Simulation summary

Within r2SCAN+rVV10, monoclinic ZrSn<sub>2</sub>O<sub>6</sub> (P2<sub>1</sub>/c, monoclinic) is found to have a cell volume per atom of 12 Å3/atom.

triclinic Sr<sub>6</sub>(O<sub>2</sub>)<sub>7</sub> (P-1, triclinic) was studied in r²SCAN, where its cell volume per atom equals 15 Å3/atom.

RuCrO5 (No. 2) was studied in r2SCAN+rVV10, where its cell volume per atom equals 12 Å3/atom.

monoclinic Ca<sub>2</sub>Fe<sub>2</sub>TaN<sub>5</sub> (P2<sub>1</sub>/c, monoclinic) was studied in r²SCAN, where its cell volume per atom equals 14 Å3/atom.

When Li2BeF4 (R-3) is measured, the volume is 10.82 Å³/atom (diffraction). phenakite-type Li<sub>2</sub>BeF<sub>4</sub> was studied in r2SCAN+rVV10, where its cell volume per atom equals 11 Å3/atom.

Within r2SCAN+rVV10, trigonal Cu<sub>2</sub>Pd<sub>3</sub>Te<sub>4</sub> (P-3m1, trigonal) is found to have a cell volume per atom of 20 Å3/atom.

tetragonal LiCuTe (P4/nmm, tetragonal) was studied in r2SCAN+rVV10, where its cell volume per atom equals 19 Å3/atom.

As measured, YTiO3 (Pnma) has a volume of 11.47 Å³/atom (127 K, diffraction). Within r2SCAN+U, monoclinic YTiO<sub>3</sub> (Cc, monoclinic) is found to have a cell volume per atom of 12 Å3/atom.

Within GGA-PBEsol, tetragonal SrFe<sub>2</sub>Si<sub>2</sub> (I4/mmm, tetragonal) is found to have a cell volume per atom of 16 Å3/atom.

Within r2SCAN+rVV10, Al3NTe3 (P-1) is found to have a cell volume per atom of 27 Å3/atom.

Within r2SCAN+U, orthorhombic NiFe<sub>2</sub>O<sub>4</sub> (Ima2, orthorhombic) is found to have a cell volume per atom of 11 Å3/atom.

Within r²SCAN, monoclinic BaPdSc<sub>2</sub>O<sub>6</sub> (P2<sub>1</sub>/c, monoclinic) is found to have a cell volume per atom of 14 Å3/atom.

Within r²SCAN, Li4Ca7LaNi4N8 (P-4) is found to have a cell volume per atom of 15 Å3/atom.

Sr5Sn2Ge (I4/m) was studied in r²SCAN, where its cell volume per atom equals 36 Å3/atom.

Within r²SCAN, monoclinic Ga<sub>4</sub>Ge<sub>3</sub> (C2/m, monoclinic) is found to have a cell volume per atom of 21 Å3/atom.

As measured, TlTeF5 (Pnma) has a volume of 17.93 Å³/atom (diffraction). Within r2SCAN+rVV10, orthorhombic TlTeF<sub>5</sub> (Pnma, orthorhombic) is found to have a cell volume per atom of 17 Å3/atom.

Within r2SCAN+U, rhombohedral YCo(BO<sub>3</sub>)<sub>2</sub> (R-3, rhombohedral) is found to have a cell volume per atom of 10 Å3/atom.

orthorhombic Pt<sub>2</sub>Os<sub>3</sub>O<sub>7</sub> (Pnma, orthorhombic) was studied in r²SCAN, where its cell volume per atom equals 12 Å3/atom.

Ti3TaFe4Sb4 (P-43m) was studied in r²SCAN, where its cell volume per atom equals 18 Å3/atom.

Experiment gives CuNbO3 (C2/m) a volume of 13.54 Å³/atom (diffraction). Within vdW-DF-cx, CuNbO3 (C2/m) is found to have a cell volume per atom of 14 Å3/atom.

Within r2SCAN+rVV10, rhombohedral Sn<sub>3</sub>GeTe<sub>4</sub> (R3m, rhombohedral) is found to have a cell volume per atom of 31 Å3/atom.

YInW2N6 (P21/c) (no spin) was studied in r²SCAN, where its cell volume per atom equals 15 Å3/atom.

Within r²SCAN, Pt4Au5P (Amm2) is found to have a cell volume per atom of 16 Å3/atom.

orthorhombic V<sub>6</sub>InSn (Amm2, orthorhombic) was studied in r²SCAN, where its cell volume per atom equals 16 Å3/atom.